Simulation summary

Q: What does vdW-DF2 give for CaFe4Sb12 (Im-3)?
A: The formation energy is 0.02 eV/atom.

Q: What does r²SCAN with HSE06 band edges give for Se on the O site in YScO₂Se (P2₁/m, monoclinic) (Wyckoff site 2e at 0.97, 0.25, 0.1, growth conditions giving the lowest defect formation energy)?
A: The formation energy with Fermi level at valence band top (charge +2) is -0.20 eV.

Q: What does r2SCAN meta-GGA give for LiMg₂OsH₇ (P6₃/mmc, hexagonal)?
A: The field gradient Vzz (Os) is -0.23 ×10²¹ V/m², the field gradient's asymmetry (Os) is 0.00, the quadrupole coupling size (Os) is 4.78 MHz and the highest NQR line (Os) is 2.39 MHz.

Task: estimate the r²SCAN with spin–orbit coupling result for Co₃Rh₂Ir₄ (C2/m, monoclinic).
Answer: magnetic anisotropy constant 1.79 MJ/m³, magnetic anisotropy energy 0.44 meV per magnetic atom, magnetic anisotropy field 6.2 T, magnetic hardness parameter 2.06 and bound on the energy product 105 kJ/m³

Task: estimate the r²SCAN with HSE06 band edges result for substitutional Mo on the Ta site in monoclinic rubidium tantalate (Wyckoff 4i, x = 0.26, y = 0, z = 0.7, growth conditions giving the defect its lowest formation energy).
Answer: formation energy with Fermi level at valence band top (charge 0) 0.71 eV

Q: What does r²SCAN+rVV10 give for Ba3Ni (Cmcm)?
A: The states at Fermi level is 0.75 per eV per atom and the unenhanced Sommerfeld coefficient is 7.08 mJ/(mol K²).

Q: What does r2SCAN meta-GGA give for HgPu(PO₄)₂ (C2/m, monoclinic)?
A: The calculated band gap with spin-orbit coupling is 1.03 eV.

Task: estimate the r²SCAN with HSE06 band edges result for substitutional W on the Ta site in Bi₇Ta₃O₁₈ (P1, triclinic) (position 1a, x/a = 0.83, y/b = 0.65, z/c = 0.79).
Answer: emission width at 300 K (hole capture at charge 0) 0.61 eV

Task: estimate the r²SCAN shifted to the HSE06 gap result for SrYMnS₄ (P1̄, triclinic).
Answer: calculated onset above band gap 0.12 eV, onset of direct absorption at 10 per μm 1.89 eV, direct absorption at 589 nm 9.2 per μm and efficiency of an ideal solar cell 0.5 μm thick by direct absorption 27.0 %

Q: What does r²SCAN with HSE06 band edges give for La on Ba's site in Ba2SrWO6 (R-3) (in the growth that favours it most) (remark: further charges may be stable)?
A: The formation energy with Fermi level at valence band top (charge +1) is -2.98 eV and the formation energy with Fermi level at valence band top (charge 0) is 0.86 eV.

Task: estimate the r2SCAN meta-GGA result for Ba₁₂Cu₆Al (Im3̄, cubic).
Answer: field gradient Vzz (Ba) 5.16 ×10²¹ V/m², field gradient's asymmetry (Ba) 0.90, quadrupole coupling size (Ba) 29.4 MHz, highest NQR line (Ba) 16.6 MHz, field gradient Vzz (Cu) 3.77 ×10²¹ V/m² and field gradient's asymmetry (Cu) 0.03

Q: What does r²SCAN with HSE06 band edges give for substitutional W on the Ta site in wolframite-type scandium tantalate?
A: The zero phonon line (hole capture at charge 0) is 4.20 eV.

Task: estimate the r2SCAN meta-GGA result for RbFeIO₆ (P312, trigonal).
Answer: effective density of valence states at 300 K 3.6e+20 per cm³, distance to the next valence band of its spin 1.67 eV and distance to the valence top of the other spin 1.06 eV

Q: What does r²SCAN with spin–orbit coupling give for FeNiGa₂ (P4/mmm, tetragonal)?
A: The orbital moments (spins along c, Fe) is 0.052 μB and the orbital moments (spins along a, Fe) is 0.064 μB.

Q: What does r2SCAN meta-GGA give for Nb₃Rh₂Ir (P4/mmm, tetragonal)?
A: The field gradient Vzz (Ir) is 4.99 ×10²¹ V/m², the field gradient's asymmetry (Ir) is 0.00, the quadrupole coupling size (Ir) is 98.4 MHz and the highest NQR line (Ir) is 49.2 MHz.

Q: What does r2SCAN meta-GGA give for Na₂GeO₃ (sodium germanate) (Cmc2₁, orthorhombic)?
A: The ideal switching field upper bound is 34.6 MV/cm.

Task: estimate the r2SCAN meta-GGA result for Sc2TiAl3 (Imma).
Answer: Neel temperature 209 K

Q: What does r2SCAN meta-GGA give for Cu₂ZnGeTe₂S₂ (C2, monoclinic)?
A: The rms displacement along one axis at 0 K (Cu) is 0.052 Å, the rms displacement along one axis at 0 K (Zn) is 0.049 Å, the rms displacement along one axis at 0 K (Ge) is 0.041 Å, the rms displacement along one axis at 0 K (Te) is 0.038 Å and the rms displacement along one axis at 0 K (S) is 0.050 Å.

Q: What does r2SCAN meta-GGA give for the 193Ir Mössbauer effect in AlRuIrO₆ (P3̄1c, trigonal)?
A: The quadrupole splitting (Ir) is 3.49 mm/s, the field gradient Vzz (Ir) is 22.6 ×10²¹ V/m² and the field gradient's asymmetry (Ir) is 0.00.

Task: estimate the r2SCAN meta-GGA result for N on O's site next to a vacancy of O in alpha-quartz SiO2 (P3221) (remark: N_O–v_O(+1) is lower with its parts further apart; N_O–v_O(0) is lower with its parts further apart).
Answer: metastable transition level above valence band (+1/0) 2.96 eV

Task: estimate the r2SCAN meta-GGA result for the 193Ir Mössbauer spectrum of BaIrSn3 (I4mm).
Answer: quadrupole splitting (Ir) -0.10 mm/s, field gradient Vzz (Ir) -0.63 ×10²¹ V/m² and field gradient's asymmetry (Ir) 0.00

Task: estimate the r²SCAN with spin–orbit coupling result for MnNi₁₂Sn₃ (P4/mmm, tetragonal).
Answer: orbital moments (spins along c, Mn) 0.014 μB and orbital moments (spins along a, Mn) 0.016 μB

Task: estimate the r²SCAN with spin–orbit coupling result for MgZn₄Se₅ (P3m1, trigonal).
Answer: undoped Seebeck coefficient with scattering by density of states (900 K) -1055 μV/K

In experiments on BaCu2GeS4 (P3121), the band gap is 2.49 eV (UV-vis diffuse reflectance).
Task: estimate the G0W0 from r²SCAN result for BaCu₂GeS₄ (P3₁21, trigonal) (at the r²SCAN equilibrium geometry).
Answer: calculated band gap 2.41 eV